DFT results

In experiments on PtS2 (P-3m1), the volume is 18.26 Å³/atom (diffraction). According to rVV10, 1T-PtS2 [P-3m1] has a V/N of 19.0 Å3/atom.
At the MS0 level, ZrP$_{2}$O$_{6}$H$_{2}$ [#164] (on the lattice of ZrP2O6F2) shows a computed minimum direct band gap of 4.912 eV.
At the r2SCAN level, TaRuCu$_{4}$ [#216] shows a formation enthalpy of -0.03 eV per atom.
According to WC, Sr5Pt2Sn [I4/mcm] (remark: doubtful: it includes the strain energy of another functional's geometry) has a formation enthalpy of -0.79 eV per atom.
According to optPBE-vdW, Ta$_{5}$NbSi$_{4}$ [#83] has a V/N of 16.1 Å3/atom.
At the PBEsol level, AuAg6 [R-3m] shows a V/N of 16.8 Å3/atom.
According to PBEsol, Cd$_{7}$ZnSeTe$_{7}$ [#160] (+2% biaxial strain in the (0001) plane, other dimensions held) has an E(ε) − E(0) of 7.452 meV per atom and a direction-averaged in-plane stress σ$_{ip}$ (positive for tension) of 1.812 GPa.
At the MACE-MPA-0 (machine-learned potential) level, CdFeRh$_{4}$Al$_{2}$ [#123] shows a bulk modulus B$_{0}$ of 185 GPa.
According to HSE06, rhombohedral barium bismuthate [#148] (-1% uniaxial strain along [0001]) has a mean ε$_{trans}$ of 0.266 %.
In the lab, NiMoO4 (C2/m) at ambient pressure shows an ordered moment of 1.45 μB (for Ni, 1.5 K, neutron powder diffraction). According to r2SCAN, wolframite-type NiMoO4 [P2/c] (at 5 GPa) has a maximum spin magnetic moment on a single atom of 1.621 μB.
According to MACE-MPA-0 (machine-learned potential), Ir$_{5}$Pt [#123] has a G$_{Hill}$ of 180.2 GPa, an E$_{VRH}$ of 468.4 GPa, a single-crystal elastic constant C11 of 670.1 GPa, a single-crystal elastic constant C12 of 238.2 GPa, a single-crystal elastic constant C13 of 281.1 GPa and a single-crystal elastic constant C33 of 570.9 GPa.
According to r2SCAN, In$_{3}$Al$_{4}$As$_{4}$Sb$_{3}$ [#160] has a unit cell dimension a of 4.291 Å, a cell parameter along the c axis of 73.71 Å, a density of 4.736 g/cm^3 and an average nearest-neighbor distance of 2.571 Å.